Calculated properties

- orthorhombic Co3B (No. 63): DFT-PBEsol phonon-limited resistivity along the most conductive direction at 300 K 11.98 micro-ohm cm, average transport spin polarization P (phonon scattering only) 70 %, abs(mean current spin polarization), e–ph scattering only 70 %, highest spin polarisation of the phonon-limited conductivity along any direction 85 %
- rhombohedral ordered AgTa0.5Nb0.5O3 (No. 146): Meep, on r2SCAN+rVV10 with the gap of HSE06 193 nm extinction ratio as a wire-grid polarizer 38.0 dB, wire grid polarizer transmission (193 nm) 25 %
- triclinic Sn2TeS3Cl2 (No. 1): r2SCAN+rVV10 mass density 3.77 g cm⁻³, energy relative to competing phases 35 meV atom⁻¹, energy of cohesion 3.29 eV atom⁻¹
- GaVO4 (Pc): DFT (r2SCAN) mass density 2.70 g cm⁻³, energy relative to competing phases 36 meV atom⁻¹, energy of cohesion 5.44 eV atom⁻¹
- NaAlSn5 (P21): Boltzmann equation in r2SCAN+rVV10 coherence fraction κC/(κP + κC) at 300 K from r2SCAN BTE calculations 8.04 %, highest-to-lowest directional ratio of lattice thermal conductivity κl at 300 K obtained by solving the BTE with r2SCAN force constants 1.21, lowest principal lattice thermal conductivity at 300 K from the phonon Boltzmann equation with r2SCAN force constants 1.19 W/m·K, mean relative phonon linewidth at 300 K (BTE, r2SCAN) 4.48 %, direction-averaged lattice contribution to the thermal conductivity at 300 K from Boltzmann transport theory at the r2SCAN level 1.33 W/m·K
- rhombohedral ScInS2 (No. 166): G0W0@r2SCAN, with spin-orbit coupling where it matters, averaged at 300 K, over all directions mean G₀W₀ electron effective mass 0.70 m0
- monoclinic Ca5Si2N6 (No. 12), temperature: 300: Boltzmann equation in the hybrid HSE06 HSE06-BTE ⟨κl⟩ at 300 K 1.95 W/m·K, smallest principal value of the HSE06 BTE lattice thermal conductivity tensor at 300 K 1.60 W/m·K, κph anisotropy ratio (max/min, 300 K, HSE06-BTE) 1.51, average fractional linewidth Γ/ω at T = 300 K from the HSE06 phonon BTE 3.54 %, relative coherence contribution to the lattice thermal conductivity at 300 K (BTE, HSE06) 33.31 %
- monoclinic NaAgAl2O4 (No. 4): r2SCAN+rVV10 conduction-band density of states effective mass 0.44 m0, density of states effective mass of holes mdh 6.95 m0, smallest splitting between the lowest and next conduction bands near the conduction band minimum 3.66 eV, electron effective mass in the lightest direction 0.40 m0, electron effective mass in the heaviest direction 0.48 m0, splitting between the spin-up and spin-down conduction band minima 0.00 eV
- rhombohedral Ta2Tl2CS2 (No. 166): r2SCAN, from the Fermi surface mean free-carrier plasma frequency ωpl 5.54 eV
- triclinic K4ZnSeS2 (No. 2), temperature: 200: hybrid DFT (HSE06) BTE-calculated κ_latt in the direction of easiest heat flow at 200 K (DFT-HSE06) 0.70 W/m·K, average isotopically pure lattice thermal conductivity at 200 K (BTE, HSE06) 0.56 W/m·K, fractional four-phonon scattering rate Γ4/Γ_tot of heat-carrying phonons at 200 K from the HSE06 Boltzmann transport equation (BTE) 18.7 %, phonon mean free path at 50% cumulative lattice thermal conductivity at 200 K (BTE, HSE06) 4.5 nm, 200 K lattice thermal conductivity (LTC) along a from the Peierls–Boltzmann equation using HSE06 0.70 W/m·K, κL along b at 200 K (BTE, HSE06) 0.55 W/m·K
- Th2S3 (Pnma): DFT (r2SCAN) bulk modulus K 99 GPa
- 3R-AgInO2: hybrid DFT (HSE06) theoretical minimum direct energy gap 2.52 eV, theoretical band-gap energy (incl. SOC) 1.61 eV [observed: smallest direct gap 3.0 eV (3-layer polytype, powder, diffuse reflectance), band gap 1.9 eV (α, delafossite)]
- rhombohedral LiVO3 (No. 161): r2SCANh net spin moment 0.0 μB/atom
- orthorhombic CsSbTeO6 (No. 74), start: r²SCAN: G0W0@r2SCAN smallest direct quasiparticle gap from G0W0 on top of r2SCAN 3.75 eV, ΔEg (direct minus fundamental, G0W0 from r²SCAN) 0.42 eV
- tetragonal ordered MgTe0.8S0.2 (No. 119): r2SCAN+rVV10 net spin moment 0.0 μB/atom
- triclinic Li2TiS3 (No. 2): DFT (r2SCAN) energy relative to competing phases -40 meV atom⁻¹
- NaMg5CdInO8 (P-1): hybrid DFT (HSE06) theoretical minimum direct energy gap 3.51 eV
- Ag4WO5 (I-4), (121) surface: r2SCAN+U (remark: may be polar) specific surface energy 0.5 J m-2
- rhombohedral ZnGaPS (No. 160): hybrid DFT (HSE06) n-type Fermi surface complexity factor Nv*K* from HSE06 3.2, smallest principal electron effective mass (HSE06) 0.27 m0, me* (HSE06, heaviest direction) 0.44 m0, minimum vertical separation between the two lowest conduction bands near the CBM (HSE06) 0.23 eV, assured Nv*K* for electrons (HSE06) 1.9, assured HSE06 electron DOS effective mass 0.45 m0
- rhombohedral MgSb(BF4)2F3 (No. 146): r2SCAN+rVV10 theoretical minimum direct energy gap 6.03 eV
- AlCr12Rh7O48 (P1): r2SCAN+U bulk modulus K 40 GPa
- cubic Zn3AlSe4 (No. 215): DFT (r2SCAN) mass density 4.68 g cm⁻³, energy relative to competing phases 190 meV atom⁻¹, energy of cohesion 2.93 eV atom⁻¹, total density of states (TDOS) at EF 0.32 per eV per atom
- trigonal SrTa2O6 (No. 162): DFT (r2SCAN) shear elastic modulus 47 GPa, elastic modulus 123 GPa
- Ca7YPd8 (Pmm2): DFT (r2SCAN) mass density 5.50 g cm⁻³, energy relative to competing phases -12 meV atom⁻¹, energy of cohesion 3.94 eV atom⁻¹, total density of states (TDOS) at EF 0.21 per eV per atom